Computed values

We ran RPA@r2SCAN on Ta₃Mn₂Ni in Cmmm and found that its ΔEf is -0.2 eV atom⁻¹. When Ta3Nb4Co6 in R-3m (+0.75% biaxial strain in the (0001) plane) is calculated with GGA-PBEsol, the D(E) averaged from about 0.4 eV below to about 0.4 eV above EF is 1.036 states/eV per atom, the E(ε) − E(0) is 1.730 meV/atom and the direction-averaged in-plane stress σip (positive for tension) is 3.067 GPa. When TaRuCu₃Pt in Cm (Cm ordering, 42% unlike pairs) is calculated with r2SCAN meta-GGA, the volume per atom is 13 Å³ per atom. When C₁₂H₃₀I₄N₂ in C2/m (P = 6 GPa) is calculated with SevenNet-0+D3(BJ) (machine-learned potential), the volume per atom is 8 Å³ per atom. As measured, C12H30I4N2 (C2/m) at ambient pressure has a volume of 11.72 Å³/atom (295 K, diffraction). We ran r2SCAN+rVV10 on Pt₁₀FeNi in P2/m (remark: not the ground state) and found that its net spin moment is 0.6 μB/atom. We ran HSE06 hybrid DFT on MnPd2Al4 in R-3m (on the lattice of MnNi2Al4) and found that its D(E) averaged from about 0.2 eV below to about 0.2 eV above EF is 0.234 states/eV per atom, its spin polarisation near the Fermi level is 21.49 % and its maximum site-projected spin moment is 3.595 μB. We ran r2SCAN+SOC on BaCu2SnGe in I4mm (+2.4% biaxial strain in the (001) plane, other dimensions held) and found that its D(E) averaged from about 0.2 eV below to about 0.2 eV above EF is 0.402 states/eV per atom. When MnBAsO in Pmc2₁ (P = 3 GPa) is calculated with GGA-PBEsol, the volume per atom is 13 Å³ per atom. We ran GGA-PBEsol on Y₃CuS₆ in P-1 (remark: without LO-TO splitting) and found that its top zone-centre optical mode is 361 cm⁻¹. We ran GGA-PBEsol on Ti₃Ru in Fm-3m and found that its net spin moment is 0.4 μB/atom. When KZnInCl₆ in P312 is calculated with GGA-PBEsol (remark: doubtful), the harmonic average of the effective mass of holes over crystal directions is 2.454 m0. When LaTaN₂O in P3₂21 is calculated with GGA-PBEsol, the calculated band gap is 1.3 eV. Experimentally, LaTaN2O (phase not stated) has an optical gap of 2.0 eV (powder, diffuse reflectance onset).